First-principles data

When (Mg, Si)-codoped w-GaN with Mg on 4.17% and Si on 4.17% of cation sites (fully relaxed, single Ga44Mg2Si2N48 SQS, single domain) is calculated with r2SCAN+rVV10, the clamped-ion piezoelectric constant e33 is -0.83 C/m², the internal-strain contribution to the piezoelectric constant e33 is 1.65 C/m² and the clamped-ion elastic constant C33 is 465 GPa.
When the electron-attachment-induced cleavage of vapor-phase TaOBr into neutral TaO and the atomic bromine anion is calculated with CCSD(T)//ωB97X-D3(BJ) (remark: not checked against measurements; a ground state's spin is unsure), the thermochemical threshold at 0 K is 0.26 eV.
We ran RPBE on rescaled rev-vdW-DF2 geometries on substitutional In at the Nb site 3.3 Å below the Si-terminated NbSi2(10-12) surface (remark: the same calculation in rev-vdW-DF2 missed its lab check on pure metals) and found that its reaction energy of In-for-Nb substitution by InH3 gas, with 3/2 H2(g) and solid Nb as by-products is 2.20 eV and its E_seg (vs. equivalent site 4.1 Å deep, negative when this site is preferred) is -0.34 eV.
When MoO(C2H5)F3(ads) → MoOF3(ads) + C2H5(ads) on Mo(110) is calculated with rev-vdW-DF2 (remark: this method puts whole depositions too far uphill), the ΔE_r (each adsorbed species calculated separately) is -0.64 eV.
We ran PBEsol on r2SCAN+rVV10 geometries on an isolated Al2O3(010) slab of 10 cation layers built from the θ phase (C2/m) (indexed with a = 11.8 Å, b = 2.9 Å, c = 5.6 Å, no adsorbates) (remark: not checked against measurements) and found that its specific surface energy (mean of both faces) is 1.93 J/m², its energy relative to the bulk α (corundum, R-3c) phase is 480.5 meV per cation, its energy of the crystal that it was cut from relative to the bulk α (corundum, R-3c) phase is 94.7 meV per cation and its absolute vacuum-level difference between the two surfaces is 0.00 eV.
When the gas-phase dissociative ionization e⁻ + SiEt3Cl → SiEt2Cl⁺ + C2H5 + 2 e⁻ is calculated with B2GP-PLYP-D3(BJ)//ωB97X-D3(BJ) (remark: not checked against measurements), the thermochemical threshold at 0 K is 10.21 eV.
When a Ga atom (bonded to 5 O at 1.84 to 2.02 Å) in amorphous InGaZnO4 (defect-free, quenched sample 4) is calculated with HSE06 on r2SCAN geometries (remark: such values missed their lab check; a learned potential made the glass), the ⁷¹Ga NMR quadrupolar coupling parameter C_Q is -15.3 MHz.
When a free-standing (110) slab, 1.81 nm thick, of MoSi2 [I4/mmm, no. 139] (thickness of 8 atomic planes) is calculated with DFT (r2SCAN) (remark: this method missed its lab check on elements' work functions), the electron work function is 4.06 eV.
We ran PBE0-D3(BJ) on r2SCAN+rVV10 geometries on the reaction Al-N + H2O → Al-OH + H-N of one molecule with one Al-N bond in a-Al3O3N (at a 1.78 Å scissile bond chosen as representative, where the attacked aluminum has 2 O and 2 N ligands and the leaving nitrogen binds 4 Al, its other bonds at 94°, 110° and 116° to this one) (remark: the same calculation in r2SCAN+rVV10 missed its lab check on reaction energies; a learned potential made the glass; other bonds change too; the search is unsure in glasses with a metal; the attacked bond doesn't fully break) and found that its reaction energy relative to the gas-phase molecule and the pristine glass (negative = exothermic) is 0.63 eV.
We ran ωB97M-V//ωB97X-D3(BJ) on the gas-phase dissociation Co(OMe)⁺ → Co + OCH3⁺ (rearranged) (remark: not checked against measurements) and found that its ΔE of dissociation at 0 K is 2.59 eV.
When a neutral B atom interacting with a neutral Ti atom in vacuum (lowest state found, E(AB) − E(A) − E(B)) is calculated with scalar-relativistic ωB97M-V (remark: not checked against measurements), the interaction energy ΔE_int at 0.8 Å is 56.60 eV, the interaction energy ΔE_int at 0.9 Å is 32.23 eV, the interaction energy ΔE_int at 1 Å is 18.44 eV, the interaction energy ΔE_int at 1.1 Å is 10.38 eV, the interaction energy ΔE_int at 1.2 Å is 5.625 eV and the interaction energy ΔE_int at 1.3 Å is 2.745 eV.
We ran ωB97M-V//ωB97X-D3(BJ) on the gas-phase dissociation Ru(CO)4(PF3)⁻ → Ru(CO)4⁻ + PF3 (remark: not checked against measurements) and found that its ΔE of dissociation at 0 K is 0.49 eV.
Experiment gives MoCoB (Pnma) a = 5.767, b = 3.251, c = 6.649 Å (diffraction, on the paper's own axes). We ran DFT (r2SCAN) on MoCoB [Pnma, no. 62] (lattice parameters b < a < c) and found that its lattice parameter along the a axis is 5.707 Å, its cell parameter along the b axis is 3.223 Å and its cell length c is 6.564 Å.
We ran RPBE//rev-vdW-DF2 on Ni(CH2CHCH2)(CH2CHCH) adsorbed on Ni-terminated δ-Ni2Si(100) (axes b < a < c) (remark: the same calculation in rev-vdW-DF2 missed its lab check) and found that its formation energy referenced to solid Ni and gas-phase CH4 and H2 is 6.91 eV.
We ran DFT (r2SCAN) on a Si dangling bond (backed by three Si, a model of the Pb1 centre) near the interface of SiO2 on (001)-oriented Si (0.6 Å into the Si from interface 2, total charge 0, reaction: Si-H + H2O → Si-OH + H2) (remark: one path at one site in one model; not checked against measurements) and found that its E_TS − E_IS is 1.51 eV.
When the initially bare β-Si3N4(10-10) surface after substitution of 3 F for each of 1.5 N atoms per nm² (lateral cell area of 1.32 nm²) is calculated with r2SCAN+rVV10 (remark: a rebuilt layer, which a real surface needn't reach), the Q_Bader (mean, before modification) of surface Si that ends up bonded to 1 added F is 3.15 e, the final-state mean Bader charge of surface silicon bonded to 1 added F is 3.25 e, the mean Si–N back-bond length before modification, for back bonds that stay intact, surface Si bonded to 1 of the added F is 1.727 Å and the mean Si–N back-bond length after modification, intact back bonds of surface Si bonded to 1 added F is 1.710 Å.
We ran r2SCAN-D4/SMD//B3LYP-D4 on the aqueous reaction H2O + Si(OH)3(N(SiH3)2) → Si(OH)4 + SiH3(NHSiH3) (undissociated molecules at 1 mol/L in pure water, no explicit solvent) (remark: checked against only a few measurements) and found that its free energy of reaction ΔG_r (T = 25 °C) is -43.1 kJ/mol.
We ran HSE06-D3//r2SCAN+rVV10 on atomic O adsorbed on 4H-SiC(000-1), with one H on each top C atom (coverage 1.02 per nm²) (remark: not checked against measurements; at best metastable, as a reacted form is lower in r2SCAN+rVV10; a bond of the surface opens) and found that its adsorbate binding energy E_b (more negative = stronger binding) is -3.36 eV and its adsorption energy relative to ½ O2 is -0.65 eV.
When initially bare InP(110), after adsorbing 5.4 H per nm² (1.47 nm² cell) is calculated with HSE06//r2SCAN+rVV10 (remark: r2SCAN+rVV10 missed its lab check on level shifts), the vacuum level offset between the modified and unmodified surfaces (modified minus unmodified), referenced to the bulk-like region of the slab is -0.28 eV.
When a free-standing 0.51 nm thick (111) film of CoSi2 [Fm-3m] (5 atomic layers, both faces Si-terminated and cut 1.53 Å above the next Si layer) is calculated with RPBE on rescaled r2SCAN geometries (remark: not checked against measurements), the energy per atom relative to the bulk crystal at 0 K (excess atoms referenced to diamond-structure Si) is 0.503 eV atom⁻¹ and the nominal-area surface energy γ (0 K, excess atoms at the chemical potential of bulk Si in the diamond structure) is 1.60 J/m².
When CH2C(O)CHC(CH2)O on Rh(211) is calculated with r2SCAN+rVV10//rev-vdW-DF2 (remark: the same calculation in rev-vdW-DF2 missed its lab check; the slab's lower magnetic state isn't used), the ΔE_form with CH4, H2O and H2 gases as the energy reference is 4.60 eV.
We ran DD-RSH-CAM on the point defect K_i in cubic GaAs (remark: a lower state may be missing; this method missed its lab check) and found that its most positive stable charge is 1 e and its lower end of the stable charge-state range is 0.00 e.
We ran CCSD(T)//PBE0-D3(BJ) on the gas-phase reaction Ti(GeH3)(NMe2)3 → Ti(NMe2)3 + GeH3 (remark: not checked against measurements) and found that its BDE_298 is 262.8 kJ/mol.
We ran B2GP-PLYP-D3(BJ)//ωB97X-D3(BJ) on gaseous SeHMe (name: hydrido(methyl)selenium) and found that its ionisation energy (vertical) is 8.91 eV.